DFT results

Calculations on half-Heusler titanium nickel tin with DFT-r2SCAN yield an elastic stiffness constant C44 of 72.5 GPa and an elastic stiffness constant C66 of 72.5 GPa.
With RPBE, we obtain for magnesite (magnesium carbonate) an elastic stiffness constant C33 of 129 GPa, an elastic stiffness constant C44 of 42.0 GPa and an elastic stiffness constant C66 of 74.3 GPa. In the lab, MgCO3 (R-3c) shows a C33 of 156 GPa (magnesite, 298 K), a C44 of 58.4 GPa (Brillouin scattering) and a C66 of 93 GPa (Brillouin scattering).
Calculations on antifluorite sodium selenide (r2SCAN+rVV10 optimized structure) with GLLB-SC yield a calculated band gap of 4.85 eV.
Calculations on CsCl-type ScAu with r2SCAN, corrected for spin-orbit coupling yield a formation enthalpy of -0.89 eV atom⁻¹. Experimentally, it has a formation enthalpy of -152 kJ/mol.
With PBE0, we obtain for carbon [Fd-3m, cubic] (with r2SCAN cell and atomic positions) a calculated band gap of 6.05 eV. Measurements on it find a band gap of 5.3 eV (diamond, 0 K).
Calculations on mercurous fluoride [I4/mmm, tetragonal] with HSE06+D3 yield an a-axis lattice constant of 3.680 Å and a lattice parameter c of 10.908 Å. As measured, it has a = 3.67, c = 10.9 Å (D3_1 type).
Calculations on tetragonal dimanganese boride [I4/mcm, tetragonal] with RPBE yield a formation enthalpy of -0.39 eV atom⁻¹. Experimentally, it has a formation enthalpy of -91.6 kJ/mol (tetragonal, 298 K).
Calculations on Bi2Hg3S2Cl8 [C2/m, monoclinic] with optB88-vdW yield a formation enthalpy of -0.88 eV atom⁻¹.
Calculations on cesium terbium cadmium selenide (CsTbCdSe3) [Cmcm, orthorhombic] (r2SCAN+rVV10 optimized structure) with G0W0 from PBE (remark: 4f levels left out) yield a calculated minimum direct band gap of 3.40 eV. Measurements on it find a band gap of 2.67 eV (single crystal, (010) face).
With r2SCAN0, we obtain for Ba2V4Te3O18 [C2/c, monoclinic] (with r2SCAN cell and atomic positions) a calculated band gap of 5.16 eV.
Calculations on GdFe3(BO3)4 [R32] with B3LYP yield a calculated band gap of 3.63 eV.
With revTPSS, we obtain for potassium bismuth selenide (KBiSe2) [R-3m, rhombohedral] an a-axis lattice constant of 4.268 Å and a lattice parameter c of 23.211 Å. Experiment gives it a = 4.264, c = 23.029 Å (298 K, diffraction).
Calculations on Fe7C3 [Pnma] with DFT-PBEsol yield an a-axis lattice constant of 4.449 Å, a b-axis lattice constant of 6.754 Å and a lattice parameter c of 11.561 Å. In the lab, it shows a = 4.537, b = 6.892, c = 11.913 Å (diffraction, on the paper's own axes).
With DFT-HSE06, we obtain for cubic GaV4Se8 (with r2SCAN cell and atomic positions) a calculated band gap of 0.40 eV. Experimentally, GaV4Se8 (F-43m) has a band gap of 0.17 eV (cubic lacunar spinel, single crystal, 300 K, infrared reflectivity).
Calculations on terbium indate [P6_3cm, hexagonal] with r2SCANh (remark: 4f levels left out) yield a calculated minimum direct band gap of 3.62 eV.
With r2SCANh, we obtain for α-potassium nitrate a calculated minimum direct band gap of 4.61 eV.